First-principles data

CsSrRh4Ge4 in P4/mmm; r2SCAN; E_f -0.67 eV atom⁻¹
Li₂ZnIn₂O₅ in Cm, no. 8; r2SCAN; mean atomic volume 10.6 Å³/atom
fourfold F beside Ti in HfO2 at Δμ(O) = −4.5 eV; VASP (PBEsol, Makov-Payne) (remark: Fermi level 2 eV below the conduction edge); defect formation energy -1.52 eV
Ba₂Sc₄Cu₁₁ in P3̄m1, no. 164, (0001) slab; r2SCAN; vacuum work function 2.22 eV
K₂BaSnTe₄ in I4̄2m, no. 121; HSE06; computed Eg 1.56 eV
EuPb₂As₂ in P3̄m1, no. 164; r²SCAN+rVV10 (remark: the magnetic order is undecided); net magnetization 1.39 μ_B/atom
CrCl₂ in P2₁/c, no. 14; r²SCAN+rVV10; maximum local magnetic moment 3.41 μ_B; volume magnetization μ0M 0.00 T; FM stabilisation energy against the most favourable competing order -8 meV per magnetic atom; vs observed: CrCl2 (distorted rutile, Pnnm): ordered moment 3.86 μB (for Cr)
Ti(NMe2)4, 250 °C; B3LYP-D3(BJ); reaction energy on the oxide surface -1.09 eV
RbYZnTe3 in R3m; r²SCAN+rVV10; net magnetization 0.00 μ_B/atom
Ba₂BiAlO₆ in Fm3̄m, no. 225; r²SCAN+rVV10; mean atomic volume 13.3 Å³/atom
NbRuAs in Pnma, no. 62; PBEsol; mean atomic volume 15.1 Å³/atom
TbNiSi3 in Cmmm, (131) surface; PET-MAD, on structures that it relaxed and DFT didn't (remark: on (131), nearest to Si); E_ads(dissociated CO, adjacent fragments, MLIP//MLIP) -1.44 eV
ordered LiBr₀.₂₅Cl₀.₇₅ in P4̄3m, no. 215; r2SCAN; crystallographic density Dx 2.06 g/cm^3; energy relative to the most stable decomposition products 9 meV atom⁻¹
BaAlO(BO₃) in Pccn, no. 56; r²SCAN, with faces that a learned potential relaxed and DFT didn't; 5 nm particle formation energy from slabs optimized with a machine learning potential rather than DFT -3.020 eV atom⁻¹
Pb₂TeO₅ in C2/c, no. 15; r²SCAN+rVV10; net magnetization 0.00 μ_B/atom
IrPd₂Zn₃ in Cmmm, no. 65, (010) slab; learned potential, on a structure that it relaxed and DFT didn't; E_ads(C) (MLIP relaxation and energy) 3.72 eV; E_ads(CH₃) from MLIP relaxation 1.06 eV; carbon adsorption energy minus CH₃ adsorption energy, relaxed and evaluated with a machine-learning interatomic potential 2.66 eV
MoS2: monolayer MoS2 with 1 Mo, 1 O and 2 H added, structure 3f6e79; r2SCAN; energy relative to the initial configuration -3.06 eV
−0.7%-strained heterostructure on GaN with the barrier sequence (AlN)_13(GaN)_1, a top contact of NbC and In incorporated in channel plane 4; our DFT code (PBE) (remark: planes in order from the GaN); sheet carrier concentration 21.8 10¹²/cm²; averaged barrier height φ_avg 2.10 eV; smallest buckling of any nitride plane 0.59 angstrom; depth of the electron gas 7.97 angstrom; energy spacing of the quantised sub-bands 1.05 eV
LiBeN in R-3m; r2SCAN; mean atomic volume 7.1 Å³/atom; vs observed: LiBeN (P21/c): volume 8.58 Å³/atom (diffraction)
LiBiMgCl₆ in R3, no. 146; r²SCAN+rVV10, averaged at 300 K; mean hole effective mass mh* 4.08 mₑ
Ra₃CoScO₆ in Aea2, no. 41; r2SCAN; net magnetization 0.00 μ_B/atom
Th₃P₄ in I4̄3d, no. 220, (321) slab; r2SCAN; surface energy per unit area 1.27 J/m²
SmThNF₄ in R3̄m, no. 166; PBEsol; mean atomic volume 13.5 Å³/atom
BaGeH in Cmcm, no. 63; r²SCAN+rVV10; net magnetization 0.00 μ_B/atom
Sn knocked out of InP; VASP (LDA); min. incident e⁻ energy for displacement 437 keV; formation energy of the Frenkel defect 5.34 eV; activation barrier for pair recombination 0.668 eV; pair relaxation volume -5.38 Å^3
ordered K₀.₅Li₀.₅YO₂ in R3m, no. 160; r2SCAN; net magnetization 0.00 μ_B/atom
H/OH-functionalized 3C-SiC(111) (Si face, H:OH = 2:1, ε = −0.5%); PBEsol; energy of grafting -0.259 eV per site
Nb₃Si in Pm3̄m, no. 221, (211) slab; r2SCAN; surface energy per unit area 2.11 J/m²
LiTiON in Pmmn, no. 59; HSE06; computed Eg 2.22 eV
CsPd3Bi2 in P-3m1, (0001) surface, another cut; r²SCAN+rVV10; surface energy per unit area 0.51 J/m²
Si, doped with 10^19.4 cm⁻³ B, grown at 900 °C; VASP (PBEsol with hybrid band edges); log10 p (cm^-3) 19.40; acceptor ionization energy EA 0.0274 eV; solute supersaturation Δμ 0.0196 eV
H₂N-Si-Si-OCH₃ dimer structure; PBE; strain and steric energy 0.16 eV per dimer; E_ion 3.76 eV